Simulation summary

Crystal  Space group  System  Method  Remark  Result  experimental value
Cd8TeSe4S3  P3m1  -  hybrid DFT (HSE06)  doubtful: it includes the strain energy of another functional's geometry  energy of mixing from Cd2SeS and Cd2TeSe in the P3m1 structure 2.642 meV/atom  -
MgHgZn4Te6  P3m1  -  DFT (r2SCAN)  -  energy of formation -0.6 eV/atom  -
HfZr2Ag  -  thin (110)-oriented layer, about 9 Å thick  DFT-PBEsol  -  work function 3.9 eV  -
HgGaTeI  P3m1  -  HSE06+D3(BJ)  -  bulk modulus 27 GPa  -
Ba2TiSnO6  Fm-3m  substitutional N on the O site, 1 in 24  RS-DDH  doubtful: the run may have ended in a false, metastable or unconverged electronic or spin state  calculated widest gap near the Fermi level 2.636 eV; calculated gap between filled and empty levels 0.000 eV  -
SrAu2Al2  I4/mmm  -  MACE-MPA-0 (machine-learned potential)  -  volume 22 Å³/atom  -
Ti2Sn3Se10  P-1  substitutional Sb on the Sn site (site 2 of 2), 1 in 6  HSE06+D3(BJ)  -  density of states within about 0.4 eV of the Fermi level 0.252 states/eV per atom  -
RaAg2SnSe4  I222  (001) surface, 8.5 Å film  DFT (r2SCAN)  -  electron affinity 3.9 eV  -
MgHfN2 (10-10)  R-3m  3.7 Å film  DFT (r2SCAN)  -  calculated smallest direct gap 1.121 eV  -
Hf3RhCo2  Cmmm  (100) surface, 9.0 Å film  DFT (r2SCAN)  -  mean distance to the nearest neighbour 2.615 Å; distance between the film's outermost nuclei 6.822 Å; shortest distance between two atoms 2.519 Å  -
K2SiAsP  Ima2  -  MACE-MPA-0+D3(BJ) (machine-learned potential)  -  transverse speed of sound in a polycrystal 2.033 km/s; elastic Debye temperature 225.8 K  -
La4RhIn  C2/c  -  DFT (r2SCAN)  -  density of states within about 0.4 eV of the Fermi level 0.947 states/eV per atom  -
Li2Sr2AsP  Pmc21  -  DFT-PBEsol  doubtful  mean electronic relative permittivity 8.786; long-wavelength refractive index (mean over directions) 2.964  -
Hf2GaN (10-10)  P6_3/mmc  13.8 Å film  DFT (r2SCAN)  -  density of states within about 0.2 eV of the Fermi level 0.480 states/eV per atom  -
LiNb3O8  Cm  substitutional Pb on the Li site, 1 in 4  DFT-PBEsol  doubtful: the moment doesn't fit the electron count, so bands are partly filled on this k-mesh  calculated widest gap near the Fermi level 1.584 eV; calculated gap between filled and empty levels 0.000 eV  undoped LiNb3O8 (P21/c): band gap 3.89 eV (powder, optical absorption edge)
Y3Ru2Au (110)  P4/mmm  12.0 Å film  r2SCAN+D3(BJ)+SOC  -  work function 3.6 eV  -